Formula	Space group	Case	Method	Remark	Result	experiment
Sr₃Ti₂AlO₉	P3̄m1, no. 164	neutral Va_O (next to 1 Al and 1 Ti), 45-site supercell, all Δμ = 0 relative to the elemental phases	BEEF-vdW	doubtful: it includes the strain energy of another functional's geometry	defect formation enthalpy ΔH_f 0.18 eV	-
La₄Zn₂O (001)	I4/mmm, no. 139	14.6-Å-thick slab	GAM	-	theoretical E_g 0.00 eV	-
CrRu5Al4	P4/mmm	-	r2SCAN	-	cell volume per atom 13.2 A^3/atom	-
ordered Zr₀.₇₅Ti₀.₂₅S₂	-	P_S (next to 1 Ti and 2 Zr) in a sheet, substitution level 1/24	HSE06	doubtful: the k-mesh, or the interpolation on it, may be too coarse	WF 6.62 eV	-
AgFe₂GaTe₄	I4̄2m, no. 121	-	HSE06	-	theoretical maximum bandgap in the neighbourhood of the Fermi energy 2.065 eV; theoretical highest occupied to lowest unoccupied eigenvalue gap 2.065 eV; maximum spin magnetic moment on a single atom 3.595 μ_B	-
L12 TiPt3	Pm-3m	Zr substituting for Pt, 3.7% Zr	HSE06	-	mean density of states in a window of roughly ±0.4 eV centred on E_F 0.357 states/eV per atom	-
Y₄SiPTe₂	P2/m, no. 10	-	r2SCAN	-	Debye temperature from elastic wave velocities 330.8 K	-
Ti₂AlO₅	Cmcm, no. 63	-	PBEsol	-	cell volume per atom 10.7 A^3/atom	-
SbBrCl₃	P1, no. 1	neutral Va_Cl (site 4 of 6), 30-atom host supercell	RS-DDH	doubtful	theoretical maximum bandgap in the neighbourhood of the Fermi energy 2.034 eV	-
ordered Cd₀.₅Zn₀.₅Te₀.₃₇₅S₀.₆₂₅	Cm, no. 8	-	PBEsol	-	cell volume per atom 25.1 A^3/atom	-
IrIn₃ (110)	Pnma, no. 62	11.1-Å-thick slab	HSE06	-	theoretical E_g 0.00 eV	bulk IrIn3 (P42/mnm): band gap 0 eV (metallic, no gap)
ZrPt2S2Se4	Cm	sheet, 4 layers	sX-LDA	-	theoretical E_g 0.92 eV	-
Cs4MgAs2	R-3m	-	HSE06	-	incompressibility 11 GPa	-
TiCo₂NiSi₅	P3m1, no. 156	Nb_Ti, substitution level 1/4	HSE06	doubtful: it includes the strain energy of another functional's geometry	substitutional energy 0.48 eV	-
MnPt₂Se₆	C2/m, no. 12	ultrathin sheet, layer count 1	PBEsol+DMFT	-	largest persistent d-electron local moment in the paramagnet 3.402 μ_B; largest equal-time local magnetic moment of any d shell 3.607 μ_B	-
MgBeSn₂As₄ (100)	I4̄, no. 82	11.6-Å-thick slab	HISS	-	theoretical E_g 1.42 eV	-
Ta2N	P-31m	S substituting for N (site 2 of 2), 1 in 9	HISS+SOC	-	mean density of states in a window of roughly ±0.4 eV centred on E_F 0.309 states/eV per atom	-
CdHgTe2	-	Cu substituting for Hg in a sheet, 1 in 8	PBEsol	doubtful	WF 5.05 eV	-
CoCuSn₄	P4/mmm, no. 123	-	PET-OMat-S (machine-learned potential)	-	single-crystal elastic constant C44 19.43 GPa; Poisson's ratio from the Hill-averaged bulk and shear moduli 0.333; isotropic aggregate V_P 3.473 km s⁻¹; speed of sound (shear waves, polycrystal) 1.739 km s⁻¹; Debye temperature from elastic wave velocities 209.7 K	-
SrCa₂YSe₄	P2/m, no. 10	neutral Ca_Se (next to 3 Ca, 2 Sr and 1 Y), 32-atom host supercell	HSEsol	-	mean density of states in a window of roughly ±0.4 eV centred on E_F 0.345 states/eV per atom	-
HfZn₃Al₂Ga	C2/m, no. 12	-	HSEsol	-	incompressibility 90 GPa	-
LaIrPtGa₂	Cmme, no. 67	Cu_Pt, substitution level 1/6	PET-OMat-S (machine-learned potential)	-	substitutional energy 1.49 eV	-
Sc2V2O7	C2/m	-	mBEEF	-	maximum spin magnetic moment on a single atom 1.090 μ_B	-
BaPt4Si4	I4/m	(100) surface, 16.9 Å film	optPBE-vdW	doubtful	mean density of states in a window of roughly ±0.2 eV centred on E_F 0.319 states/eV per atom	-
MgS₂ (001)	Pa3̄, no. 205	6.1-Å-thick slab	LAK	-	E_vac − E_VBM 6.03 eV	-
CaLaCuTe₃ (010)	P2₁/m, no. 11	8.6-Å-thick slab	HSE06	-	E_vac − E_VBM 5.17 eV	-
Sr2BeP2	Cmc21	(100) surface, 5.9 Å film	PBEsol	-	EA 2.90 eV	-
Mg4Te3SO16	P-43m	-	PBEsol	-	formation energy per atom -1.57 eV/atom	-
Cd3B2O6	P-1	neutral B vacancy (site 1 of 2), 44-atom cell	HSE06	-	mean outward displacement of first-shell atoms from the defect site -0.108 Å; largest host-atom relaxation distance 0.848 Å	-
TiNiP	Pnma, no. 62	Al_Ni, substitution level 1/8	SOGGA11	-	mean density of states in a window of roughly ±0.4 eV centred on E_F 0.627 states/eV per atom	-
BaAuIn₂Ge (100)	I4mm, no. 107	9.3-Å-thick slab	HSE06	doubtful: it includes the strain energy of another functional's geometry	γ_surf 0.67 J/m^2	-
Zn2SeTe	Cm	-	SG4	-	hole effective mass (harmonic mean over directions) 0.188 mₑ	-